Simulation summary

- In₂Sc₃N₅ (space group C2/m, No. 12), keeping the Y₂Sc₃N₅ lattice: PET-MAD-S 1.6 (machine-learned potential) (remark: without LO-TO splitting) maximum zone-center phonon frequency (no LO-TO splitting) 551 cm⁻¹
- Ta₃ZrW₂ (space group P4/mmm, No. 123): HSE06 hybrid DFT (remark: without LO-TO splitting) maximum zone-center phonon frequency (no LO-TO splitting) 197 cm⁻¹
- SnCdSe2 (space group P63mc): r2SCAN+rVV10 (remark: without LO-TO splitting) maximum zone-center phonon frequency (no LO-TO splitting) 218 cm⁻¹
- WC-type NbN, uniaxial strain ε = -1% along [11-20]: DFT (PBEsol) (remark: without LO-TO splitting) maximum zone-center phonon frequency (no LO-TO splitting) 550 cm⁻¹
- CdPtNiPb (space group F-43m): DFT-LDA (remark: without LO-TO splitting) maximum zone-center phonon frequency (no LO-TO splitting) 146 cm⁻¹
- Al₂WMo (space group Fm-3m, No. 225): optB86b-vdW (remark: without LO-TO splitting) maximum zone-center phonon frequency (no LO-TO splitting) 317 cm⁻¹
- Pd₈Te (space group I4/mmm, No. 139), +2% strain along the [001] axis, no transverse cell relaxation: DFT (PBEsol) (remark: without LO-TO splitting) maximum zone-center phonon frequency (no LO-TO splitting) 185 cm⁻¹
- TiPdCuIn (space group F-43m, No. 216): r2SCAN meta-GGA (remark: without LO-TO splitting) maximum zone-center phonon frequency (no LO-TO splitting) 203 cm⁻¹
- Ti₃Mo₃N₄ (space group P4mm, No. 99): PET-OMat-S (machine-learned potential) (remark: without LO-TO splitting) maximum zone-center phonon frequency (no LO-TO splitting) 591 cm⁻¹
- SiGe₄C (space group P3m1, No. 156), uniaxial strain ε = +1.5% along [1-100]: GFN1-xTB (tight binding) (remark: without LO-TO splitting) maximum zone-center phonon frequency (no LO-TO splitting) 532 cm⁻¹
- CrB-type NiB, uniaxial strain ε = -3% along [010]: DFT (PBEsol) (remark: without LO-TO splitting) maximum zone-center phonon frequency (no LO-TO splitting) 802 cm⁻¹
- CsAgPtF6 (space group P312): DFT (PBEsol) (remark: without LO-TO splitting) maximum zone-center phonon frequency (no LO-TO splitting) 565 cm⁻¹
- RuO₂ (space group P4₂/mnm, No. 136), ε_biax = +3% in the (110) plane: DFT (PBEsol) (remark: without LO-TO splitting) maximum zone-center phonon frequency (no LO-TO splitting) 696 cm⁻¹; vs measured: unstrained RuO2 (rutile, P42/mnm): highest zone-centre phonon 716 cm⁻¹ (single crystal, B2g, highest of Raman-active modes only, Raman scattering)
- Ir₂AgAuSn₈ (space group I4/mmm, No. 139), shear strain of +6.75% between the [001] and [100] directions: r2SCAN meta-GGA (remark: without LO-TO splitting) maximum zone-center phonon frequency (no LO-TO splitting) 169 cm⁻¹
- CsTlO2 (space group R-3m), -2.25% biaxial strain in the (0001) plane: DFT-LDA (remark: without LO-TO splitting) maximum zone-center phonon frequency (no LO-TO splitting) 434 cm⁻¹
- MgGa₂S₃Se (space group P1, No. 1), keeping the CdGa₂S₃Se lattice: r2SCAN meta-GGA (remark: without LO-TO splitting) maximum zone-center phonon frequency (no LO-TO splitting) 351 cm⁻¹
- LuZr3 (space group P4/mmm): HSE06 hybrid DFT (remark: without LO-TO splitting) maximum zone-center phonon frequency (no LO-TO splitting) 177 cm⁻¹
- ScAlN2 (space group P4/nmm): r2SCAN meta-GGA (remark: without LO-TO splitting) maximum zone-center phonon frequency (no LO-TO splitting) 805 cm⁻¹
- CsBrF₆ (space group R-3m, No. 166): DFT (PBEsol) (remark: without LO-TO splitting) maximum zone-center phonon frequency (no LO-TO splitting) 553 cm⁻¹; vs measured: CsBrF6 (R-3): highest zone-centre phonon 562 cm⁻¹ (powder, Raman)
- MnCoSi₄ (space group P4/mmm, No. 123): MACE-MPA-0 (machine-learned potential) (remark: without LO-TO splitting) maximum zone-center phonon frequency (no LO-TO splitting) 415 cm⁻¹
- ZrAl3-type Pd₃In (space group I4/mmm, No. 139), uniaxial strain ε = -1% along [001]: r2SCAN meta-GGA (remark: without LO-TO splitting) maximum zone-center phonon frequency (no LO-TO splitting) 202 cm⁻¹
- Ga₅AlSb₅As (space group P3m1, No. 156): DFT (PBEsol) (remark: without LO-TO splitting) maximum zone-center phonon frequency (no LO-TO splitting) 306 cm⁻¹
- Cs₂AlBr₅ (space group P4/mmm, No. 123): DFT (PBEsol) (remark: without LO-TO splitting) maximum zone-center phonon frequency (no LO-TO splitting) 312 cm⁻¹
- In₅GaN₅As (space group P3m1, No. 156): MACE-MPA-0 (machine-learned potential) (remark: without LO-TO splitting) maximum zone-center phonon frequency (no LO-TO splitting) 585 cm⁻¹
- CsIF₆ (space group R-3m, No. 166): PBEsol+D3(BJ) (remark: without LO-TO splitting) maximum zone-center phonon frequency (no LO-TO splitting) 546 cm⁻¹
- HfNi₄Pt (space group F-43m, No. 216): SevenNet-l3i5 (machine-learned potential) (remark: without LO-TO splitting) maximum zone-center phonon frequency (no LO-TO splitting) 373 cm⁻¹
- CdSnZn₂Te₄ (space group I-4, No. 82), uniaxial strain ε = -0.75% along [001]: DFT (PBEsol) (remark: without LO-TO splitting) maximum zone-center phonon frequency (no LO-TO splitting) 178 cm⁻¹
- LiSrZnF₆ (space group P312, No. 149): r2SCAN meta-GGA (remark: without LO-TO splitting) maximum zone-center phonon frequency (no LO-TO splitting) 465 cm⁻¹
- HfTi₂InC (space group P4/mmm, No. 123): DFT (PBEsol) (remark: without LO-TO splitting) maximum zone-center phonon frequency (no LO-TO splitting) 638 cm⁻¹
- InGa₃Te₂S₂ (space group P3m1, No. 156), shear strain of +3.38% between the [1-100] and [11-20] directions: PET-MAD-S 1.6+D3(BJ) (machine-learned potential) (remark: without LO-TO splitting) maximum zone-center phonon frequency (no LO-TO splitting) 311 cm⁻¹
- HgZnSTe (space group I2₁2₁2₁, No. 24), uniaxial strain ε = +1.5% along [001]: r2SCAN meta-GGA (remark: without LO-TO splitting) maximum zone-center phonon frequency (no LO-TO splitting) 289 cm⁻¹
- SrCu₂O₃ (space group Pmmn, No. 59), uniaxial strain ε = -0.5% along [001]: DFT (PBEsol) (remark: without LO-TO splitting) maximum zone-center phonon frequency (no LO-TO splitting) 618 cm⁻¹